crystal; symmetry; functional; result; observed
monoclinic PbLaBi3Nb2O11Te; C2/m, monoclinic; r2SCAN; "mass density 8.01 g/cm3; energy relative to competing phases 12 meV per atom; cohesive energy 5.35 eV/atom; DOS at the Fermi level 0.07 per eV per atom"; -
cubic As2Se3 (arsenic triselenide); Ia-3, cubic; r²SCAN+rVV10; volume 27 A^3/atom; As2Se3 (P21/c): volume = 25.93 Å³/atom (diffraction)
orthorhombic Li2CaH4; Pnma, orthorhombic; r2SCAN; clamped-ion permittivity ε_∞ computed with the r2SCAN functional 3.75; -
tetragonal W2FeB2; P4/mbm, tetragonal; r2SCAN; enthalpy of formation -0.4 eV/atom; -
cubic Zr4C3O; Pm-3m, cubic; r2SCAN; "shear modulus 173 GPa; E-modulus 416 GPa"; -
monoclinic Sb4O4BrF3; Pc, monoclinic; Meep, on r²SCAN+rVV10 with the gap of HSE06; "WGP extinction ratio at 193 nm 48.1 dB; WGP transmittance at 193 nm 28 %"; -
CuV2S4; F-43m; r2SCAN; volume 17 A^3/atom; -
Li3Ta3W2Fe5Ge5; C2; r²SCAN+rVV10; net magnetic moment μ 0.0 μB/atom; -